With GGA-PBE, we obtain for NbReSi4 (C2/m, No. 12) a V/N of 13.9 Å³/atom.

When PbTeO3 (C2/c) is measured, the volume is 17.46 Å³/atom (295 K, diffraction). With GGA-PBEsol, we obtain for PbTeO3 (P21/m, No. 11) a V/N of 17.0 Å³/atom.

With GGA-PBE, we obtain for Pd3Cu3Sn2 (R-3m) a V/N of 15.5 Å³/atom.

Calculations on Fe6As2P (Imm2) with GGA-PBE yield a V/N of 11.9 Å³/atom.

With GGA-PBEsol, we obtain for PdIr2GeSi2 (P4mm, No. 99) (P = 4 GPa) a V/N of 13.9 Å³/atom.

With PBE+U, we obtain for KNa6VO6 (R-3m, No. 166) a V/N of 13.7 Å³/atom.

With r2SCAN meta-GGA, we obtain for HfMo2N3 (C2/m, No. 12) (under uniaxial strain of +1.6% in the [010] direction) a V/N of 10.7 Å³/atom.

Calculations on Sr2TiSnO6 (P4/mmm) (at 2 GPa) with r2SCAN meta-GGA yield a V/N of 12.6 Å³/atom.

With Tersoff (force field), we obtain for Ge2Si3 (Imm2, No. 44) (under uniaxial strain of +1% in the [001] direction) a V/N of 21.1 Å³/atom.

Calculations on CdZn4S5 (R3m, No. 160) (biaxially strained by -1.2% in the (0001) plane) with GGA-PBEsol yield a V/N of 19.9 Å³/atom.

With PET-OMAD-S (machine-learned potential), we obtain for TiSi5N8 (F-43m, No. 216) a V/N of 8.8 Å³/atom.

With MACE-MPA-0 (machine-learned potential), we obtain for SrLaAlO4 (I4mm, No. 107) a V/N of 12.9 Å³/atom.

Measurements on Sr2CaWO6 (P21/c) at ambient pressure find a volume of 13.84 Å³/atom (293 K, diffraction). Calculations on Sr2CaWO6 (Fm-3m) (at 4 GPa) with PET-MAD-S 1.6+D3(BJ) (machine-learned potential) yield a V/N of 13.5 Å³/atom.

With MACE-MPA-0 (machine-learned potential), we obtain for CaCdZn10 (P6/mmm, No. 191) a V/N of 17.4 Å³/atom.

Calculations on NiW (P4/mmm, No. 123) with AM05 yield a V/N of 12.9 Å³/atom.

With GGA-PBE, we obtain for Ge3Si3N8 (P-6, No. 174) (biaxially strained by -1% in the (0001) plane) a V/N of 11.5 Å³/atom.

Calculations on Ga5PAs4 (I-4, No. 82) (biaxially strained by -1.5% in the (001) plane) with PET-OMat-S (machine-learned potential) yield a V/N of 22.8 Å³/atom.

In the lab, unstrained Cu2NiSn (Fm-3m) shows a volume of 13.26 Å³/atom (diffraction). With PET-OMat-S (machine-learned potential), we obtain for Cu2NiSn (Cmcm, No. 63) (biaxially strained by +1% in the (001) plane) a V/N of 14.0 Å³/atom.

Calculations on CrFeCo2N4 (Cm, No. 8) (biaxially strained by -0.5% in the (001) plane) with MACE-MPA-0 (machine-learned potential) yield a V/N of 9.5 Å³/atom.

With GGA-PBEsol, we obtain for Ga2PSb (R3m, No. 160) a V/N of 24.5 Å³/atom.

Calculations on LaAgOSe (I41md, No. 109) (P = 6 GPa) with GGA-PBEsol yield a V/N of 18.3 Å³/atom.

With MACE-MPA-0 (machine-learned potential), we obtain for CrH2 (Fm-3m, No. 225) (remark: not the ground state) a V/N of 5.8 Å³/atom.

Calculations on Fe3RhCo2 (Pmma) (-0.8% uniaxial strain along [001]) with MACE-MPA-0 (machine-learned potential) yield a V/N of 12.4 Å³/atom.

Calculations on ScHf3 (P63/mmc, No. 194) with PET-OMAD-S (machine-learned potential) yield a V/N of 21.8 Å³/atom.

With GGA-PBE, we obtain for W3MoSi8 (Cmmm) a V/N of 13.7 Å³/atom.

Calculations on In2Ga5As7 (Cm, No. 8) (Cm site ordering, fraction of unlike pairs = 48%) with PET-MAD-S 1.6 (machine-learned potential) yield a V/N of 24.3 Å³/atom.

Measurements on YS (Fm-3m) find a volume of 20.65 Å³/atom (diffraction). With GGA-PBEsol, we obtain for NaCl-type YS a V/N of 20.3 Å³/atom.

With GGA-PBE, we obtain for Co4Ni4Si3Ge (Pm, No. 6) (under uniaxial strain of +1% in the [010] direction) a V/N of 11.1 Å³/atom.

With PET-OMat-S (machine-learned potential), we obtain for LiCaAlP2 (Pmmm) a V/N of 23.9 Å³/atom.

Calculations on InAlPAs (Pmm2, No. 25) (under uniaxial strain of -1% in the [100] direction) with PET-MAD-S 1.6 (machine-learned potential) yield a V/N of 24.1 Å³/atom.

In the lab, unstrained Ti (P63/mmc) shows a volume of 17.66 Å³/atom (diffraction). Calculations on hcp Ti (biaxially strained by +1.5% in the (0001) plane) with r2SCAN meta-GGA yield a V/N of 17.6 Å³/atom.

With r2SCAN meta-GGA, we obtain for CuPt-ordered GaAlAs2 (R3m, No. 160) (P = 1.5 GPa) a V/N of 22.4 Å³/atom.